trigonal BaI2 (barium iodide) (No. 164) / PET-MAD-S 1.6+D3(BJ) (machine-learned potential) / volume 50.7 A^3/atom [experiment: BaI2 (Pnma): volume = 42.18 Å³/atom (diffraction)]
tetragonal ReMoO6 (No. 128) / PBE (remark: doubtful: the cells may differ in a second way, such as a distortion that only some of them made, so their differences needn't come from the stated change) / volume 13.7 A^3/atom
orthorhombic BiSb3Se2Te4 (No. 44), P = 0.5 GPa / PET-MAD-S 1.6 (machine-learned potential) / volume 30.3 A^3/atom
tetragonal Pb3HfTiO7 (No. 107) / MACE-MPA-0 (machine-learned potential) / volume 14.7 A^3/atom